{"formula": "SSe3TeZn5", "sg": "No. 44", "case": "neutral missing zinc atom (site 2 of 5), simulation box of 30 atoms", "xc": "PBE+D3(BJ)", "theoretical widest gap near the Fermi level [eV]": 0.695, "theoretical gap between filled and empty levels [eV]": 0.695}
{"formula": "ScTaO4", "sg": "Pc", "case": "N substituting for O (site 1 of 4), 12.5% N", "xc": "PBE0", "remark": "doubtful", "theoretical widest gap near the Fermi level [eV]": 2.696}
{"formula": "Ga2InP3", "sg": "No. 8", "case": "germanium dopant on a phosphorus site (next to 3 Ga and 1 In), -3.6% equibiaxial strain in (11-20) ∥ cubic {110}, replacing 1 in every 12", "xc": "DFT (PBEsol)", "theoretical widest gap near the Fermi level [eV]": 0.309, "theoretical gap between filled and empty levels [eV]": 0.000}
{"formula": "3C-SiC", "sg": "F-43m", "xc": "PBE+D3(BJ)", "theoretical widest gap near the Fermi level [eV]": 1.612, "theoretical gap between filled and empty levels [eV]": 1.612, "expt.": "band gap = 2.4 eV (beta)"}
{"formula": "GaIn3SSe3", "sg": "No. 156", "case": "lead dopant on a gallium site, sublattice concentration 1/4", "xc": "r²SCAN+D3(BJ)", "theoretical widest gap near the Fermi level [eV]": 0.244, "theoretical gap between filled and empty levels [eV]": 0.000}
{"formula": "Ge3Si11", "sg": "No. 8", "case": "phosphorus dopant on a silicon site (site 2 of 11), sublattice concentration 1/22", "xc": "DFT (PBE)", "theoretical widest gap near the Fermi level [eV]": 0.337}
{"formula": "GeSe", "case": "two-dimensional structure", "xc": "HSE06 hybrid DFT", "theoretical widest gap near the Fermi level [eV]": 1.250, "theoretical gap between filled and empty levels [eV]": 1.250}
{"formula": "GePt2SiTi2", "sg": "No. 115", "case": "neutral missing platinum atom (next to 4 Ge and 4 Ti), simulation box of 24 atoms", "xc": "HSE06 hybrid DFT", "theoretical widest gap near the Fermi level [eV]": 0.310, "theoretical gap between filled and empty levels [eV]": 0.310}
{"formula": "ordered GaP0.2As0.8", "sg": "No. 8", "case": "neutral missing arsenic atom (site 1 of 4), simulation box of 30 atoms", "xc": "DFT (PBEsol)", "remark": "doubtful", "theoretical widest gap near the Fermi level [eV]": 0.307, "expt.": "undoped GaP0.2As0.8 (alloy, F-43m): band gap = 1.62 eV (300 K)"}
{"formula": "Al4As2PSb", "sg": "No. 156", "case": "neutral missing aluminum atom (next to 4 As), simulation box of 32 atoms", "xc": "r2SCAN meta-GGA", "remark": "doubtful: the moment doesn't fit the electron count, so bands are partly filled on this k-mesh", "theoretical widest gap near the Fermi level [eV]": 0.834, "theoretical gap between filled and empty levels [eV]": 0.000}
{"formula": "SnSiO4", "sg": "C2221", "case": "P substituting for O (site 1 of 2), 12.5% P", "xc": "HSE06@PBE", "remark": "doubtful", "theoretical widest gap near the Fermi level [eV]": 2.130}
{"formula": "Ba2TiSnO6", "sg": "P4mm", "case": "Bi substituting for Sn, 1 in 4", "xc": "vdW-DF-cx", "theoretical widest gap near the Fermi level [eV]": 1.359, "theoretical gap between filled and empty levels [eV]": 0.000}
{"formula": "AlB5N6", "sg": "No. 157", "case": "neutral missing nitrogen atom (site 3 of 3), simulation box of 36 atoms", "xc": "DFT (PBE)", "remark": "doubtful", "theoretical widest gap near the Fermi level [eV]": 2.472}
{"formula": "ordered Rb0.5K0.5Cl", "sg": "No. 123", "case": "barium dopant on a potassium site, sublattice concentration 1/8", "xc": "DFT-LDA", "theoretical widest gap near the Fermi level [eV]": 4.784, "theoretical gap between filled and empty levels [eV]": 0.000}
{"formula": "BiRbTe2", "sg": "No. 194", "case": "neutral missing bismuth atom, simulation box of 32 atoms", "xc": "DFT (PBEsol)", "theoretical widest gap near the Fermi level [eV]": 0.901, "theoretical gap between filled and empty levels [eV]": 0.000}
{"formula": "Ge2Sb4Se3Te5", "case": "neutral missing tellurium atom (site 1 of 5) in a sheet, simulation box of 28 atoms", "xc": "HSE06@PBE", "theoretical widest gap near the Fermi level [eV]": 0.478, "theoretical gap between filled and empty levels [eV]": 0.478}
{"formula": "ordered Cd0.5Zn0.5O", "sg": "No. 156", "case": "manganese dopant on a zinc site (site 2 of 3), sublattice concentration 1/9", "xc": "PBE0", "theoretical widest gap near the Fermi level [eV]": 1.225, "theoretical gap between filled and empty levels [eV]": 1.225, "net spin moment of the cell [μB]": 4.999, "largest spin moment on one atom [μB]": 4.497}
{"formula": "ordered Mg0.5Zn0.5O", "sg": "No. 156", "case": "copper dopant on a zinc site (site 2 of 2), sublattice concentration 1/8", "xc": "HSE06 hybrid DFT", "theoretical widest gap near the Fermi level [eV]": 1.622, "theoretical gap between filled and empty levels [eV]": 0.000, "net spin moment of the cell [μB]": 1, "largest spin moment on one atom [μB]": 0.624, "expt.": "Mg0.5Zn0.5O (alloy, P63mc): band gap = 4.5 eV (film)"}
{"formula": "SSeSn", "sg": "No. 186", "case": "+1.6% biaxial strain in the (0001) plane, indexed on the ordered cell", "xc": "HSE06 hybrid DFT", "theoretical widest gap near the Fermi level [eV]": 1.121, "theoretical gap between filled and empty levels [eV]": 1.121, "expt.": "SSeSn (alloy, P-3m1): band gap = 1.59 eV (nanostructure, diffuse reflectance)"}
{"formula": "chalcopyrite-type LiN2P", "case": "neutral antisite nitrogen on the phosphorus sublattice, simulation box of 32 atoms", "xc": "HSEsol", "theoretical widest gap near the Fermi level [eV]": 5.035, "theoretical gap between filled and empty levels [eV]": 5.035}
{"formula": "HfZrO4", "sg": "I41/a", "case": "N substituting for O, 6.25% N", "xc": "DFT (PBEsol)", "remark": "doubtful", "theoretical widest gap near the Fermi level [eV]": 2.041}
{"formula": "MgPbSSe", "sg": "No. 8", "case": "ε_biaxial = -1.6%, strain plane (11-20)", "xc": "DFT (PBEsol)", "theoretical widest gap near the Fermi level [eV]": 0.798, "theoretical gap between filled and empty levels [eV]": 0.798}
{"formula": "calcite (CCaO3)", "case": "nitrogen dopant on an oxygen site, sublattice concentration 1/24", "xc": "DFT (PBEsol)", "theoretical widest gap near the Fermi level [eV]": 3.655, "theoretical gap between filled and empty levels [eV]": 1.329}
{"formula": "ordered Ga0.5Al1.5O3", "sg": "No. 146", "case": "neutral antisite aluminum on the gallium sublattice, simulation box of 40 atoms", "xc": "DFT (PBE)", "theoretical widest gap near the Fermi level [eV]": 4.688, "theoretical gap between filled and empty levels [eV]": 4.688, "expt.": "Ga0.5Al1.5O3 (alloy, R-3c): band gap = 7.88 eV (film, XPS energy-loss onset)"}
{"formula": "ordered Ge0.5Si2.5N4", "sg": "No. 6", "xc": "DFT (PBE)", "theoretical widest gap near the Fermi level [eV]": 3.841, "theoretical gap between filled and empty levels [eV]": 3.841}
{"formula": "InGa2AlAs4", "sg": "P1", "case": "Sn substituting for Ga (site 2 of 2), 1 in 8", "xc": "DFT-LDA", "theoretical widest gap near the Fermi level [eV]": 0.299, "theoretical gap between filled and empty levels [eV]": 0.000}
{"formula": "Cd5ZnS6", "sg": "P3m1", "xc": "HSE06@PBE", "theoretical widest gap near the Fermi level [eV]": 2.121, "theoretical gap between filled and empty levels [eV]": 2.121}
{"formula": "θ-Al2O3", "sg": "C2/m", "case": "neutral Al vacancy (6-fold site), 30-atom cell", "xc": "revPBE", "theoretical widest gap near the Fermi level [eV]": 4.597, "theoretical gap between filled and empty levels [eV]": 0.000, "expt.": "undoped Al2O3 (θ, C2/m): band gap = 7.4 eV"}
{"formula": "monoclinic HfO2", "case": "nitrogen dopant on an oxygen site (3-fold site), N doping level: 12.5%", "xc": "DFT (PBEsol)", "theoretical widest gap near the Fermi level [eV]": 2.454, "theoretical gap between filled and empty levels [eV]": 0.186, "expt.": "undoped HfO2 (monoclinic, P21/c): band gap = 5.8 eV"}
{"formula": "ordered Hf0.75Zr0.25O2", "sg": "No. 121", "xc": "HSE06 hybrid DFT", "theoretical widest gap near the Fermi level [eV]": 6.134, "theoretical gap between filled and empty levels [eV]": 6.134}
{"formula": "AgCl2Li", "sg": "No. 156", "xc": "HSE06@PBE", "theoretical widest gap near the Fermi level [eV]": 3.881, "theoretical gap between filled and empty levels [eV]": 3.881}
{"formula": "CoGa2O4", "sg": "I41/amd", "case": "Al substituting for Co, 1 in 4", "xc": "DFT (PBEsol)", "remark": "doubtful: the moment doesn't fit the electron count, so bands are partly filled on this k-mesh", "theoretical widest gap near the Fermi level [eV]": 0.818, "theoretical gap between filled and empty levels [eV]": 0.000, "expt.": "undoped CoGa2O4 (spinel, Fd-3m): band gap = 3.55 eV"}